First-principles data

Formula; Symmetry; Case; measured; Method; Remark; Result
BaSrCoN2; C2/m; -; -; Boltzmann equation in r²SCAN; -; "fraction of the phonon thermal conductivity carried by interband tunneling at 300 K (r2SCAN BTE) 4.68 %; average frequency-normalised phonon broadening at 300 K at the r2SCAN level 2.8 %"
Pr4Ni2InB6; R-3m, no. 166; -; -; Meep, on r²SCAN; -; "extinction ratio of the wire grid at 248 nm 28.4 dB; wire-grid polarizer transmittance at 248 nm 46 %"
Ba3Nb4O12; Im-3m; temperature: 300; -; Boltzmann equation in PBEsol; "without scattering by electrons; metallic, and in good metals electrons carry most of the heat; the lattice part leaves out scattering by electrons, so may be too high"; "average phonon thermal conductivity at 300 K from Boltzmann transport with the PBEsol functional 9.30 W/(m·K); PBEsol Boltzmann-transport lattice thermal conductivity κl along the lowest-κ direction at 300 K 9.30 W/(m·K); lattice thermal conductivity anisotropy κ_max/κ_min at 300 K (PBEsol, BTE) 1.00"
gamma-germanium nitride; Fd-3m, no. 227; -; bulk modulus = 295 GPa (powder, high-pressure equation of state); r²SCAN+rVV10; -; incompressibility 252 GPa